Calculated properties

Crystal & Symmetry & Case & Method & Remark & Result & expt. \\
\hline
PbZrO₃ & P4mm & (001) biaxial strain, ε = -2% & rev-vdW-DF2 & - & computed bandgap 2.17 eV & - \\
Cs₂RbFe₃F₉ & R3̄m & - & PBE+U & - & E_f -2.76 eV per atom & - \\
PbSiN₂ & P3m1 & (0001) biaxial strain, ε = -1% & HSE06@PBE & - & computed bandgap 1.33 eV & - \\
ZrTa2W2C5 & Imm2 & - & r2SCAN & - & mean density of states in a window of roughly ±0.2 eV centred on E_F 0.391 states/eV per atom & - \\
BaPbAsI & Pmm2 & - & HSE06@PBE & - & computed lowest direct bandgap 1.388 eV & - \\
Pt₄IrAl₃ & P3m1 & - & r2SCAN & - & mean density of states in a window of roughly ±0.2 eV centred on E_F 0.460 states/eV per atom & - \\
GaN & - & (0001) biaxial strain, ε = +1.5% & r²SCAN+D3(BJ)-ATM & without LO-TO splitting & highest phonon wavenumber at q = 0 (without LO–TO splitting) 690 cm^-1 & unstrained GaN (P63mc): highest zone-centre phonon 692 cm⁻¹ (300 K, inelastic x-ray scattering) \\
LiBiF₆ & R3̄ & - & AM05 & - & E_f -2.20 eV per atom & - \\
W2MoN3 & P3m1 & -2% biaxial strain in the (0001) plane & PBE & - & average volume per atom 11.6 Å³ per atom & - \\
Sb₂S₃ & - & 2D form, biaxially strained in plane by +1% & PW91 & - & electron affinity χ 5.41 eV & - \\
ZnSe & P4/nmm & -3% biaxial strain in the (001) plane & r²SCAN+D3(BJ) & - & average volume per atom 21.8 Å³ per atom & unstrained ZnSe (F-43m): volume 22.76 Å³/atom (diffraction) \\
TaNbMo₂ & P2/m & - & revPBE & - & average volume per atom 17.1 Å³ per atom & - \\
SnGe₂Se₃ & Cm & (001) biaxial strain, ε = +0.8% & PBE & - & average volume per atom 25.6 Å³ per atom & - \\
W₂TeO₉ & Cmmm & pressurized to 10 GPa & PBE & doubtful & average electron effective mass 0.26 m_e & - \\
Mg₄Zn₃O₇ & R3̄m & under uniaxial strain of +1.5% in the [11̄00] direction & r2SCAN & - & average volume per atom 9.6 Å³ per atom & - \\
ErPt₅ & P6/mmm & under uniaxial strain of -0.8% in the [112̄0] direction & PBEsol & - & mean density of states in a window of roughly ±0.2 eV centred on E_F 1.407 states/eV per atom; spin polarization around the Fermi energy -52.96 %; highest spin magnetic moment among all atomic sites 2.537 μB; strain-induced change in total energy 0.830 meV atom⁻¹; longitudinal stress in uniaxial tension (+) or compression (−) -1.920 GPa & - \\